Computed values

According to PBEsol, Ge₂SiC in #115 (biaxially strained by +2% in the (100) plane) has a calculated band gap of 0.00 eV.
At the LDA level, WSeTe in #186 (biaxially strained by -2.25% in the (0001) plane) shows a calculated band gap of 0.73 eV.
At the optB88-vdW level, AgAl5S8 in F-43m shows a calculated band gap of 1.35 eV.
Measurements on unstrained CaTe (Fm-3m) find an optical gap of 4.1 eV. According to HSE06@PBE, rock salt CaTe in #225 (under uniaxial strain of +2% in the [001] direction, other dimensions fixed) has a calculated band gap of 2.38 eV.
At the PBE+D3(BJ) level, SnSi₄C₅ in #82 (at p = 3 GPa) shows a calculated band gap of 1.82 eV.
According to GW (G₀W₀@PBE), AuBr in P42/ncm has a calculated band gap of 2.54 eV.
At the PBE level, Fe₄MnNi₂ in #166 shows a calculated band gap of 0.00 eV.
According to HSE03, AlH₂F in #123 has a calculated band gap of 3.26 eV.
According to PBE, Ge₂N₂O in #44 has a calculated band gap of 2.47 eV.
At the HSEsol level, CdSnO₂ in #129 shows a calculated band gap of 1.38 eV.
At the PBEsol level, CsCl-type LuIr (biaxially strained by -0.5% in the (001) plane) shows a calculated band gap of 0.00 eV.
According to PBE, ZrTi₃Si₄ in #6 (ε_[010] = -3%, uniaxial) has a calculated band gap of 0.00 eV.
According to PBEsol, PdRu in #123 (same cell size and shape as NiRu) has a calculated band gap of 0.00 eV.
As measured, Cu (Fm-3m) has a band gap of 0 eV (a metal, no gap). According to rSCAN, hcp Cu in P63/mmc has a calculated band gap of 0.00 eV.
At the HSE06 level, La₂ScAlO₆ in #12 shows a calculated band gap of 5.46 eV.
At the LDA level, ZrTiGe₂Si₂ in #3 (biaxially strained by +1% in the (001) plane) shows a calculated band gap of 0.00 eV.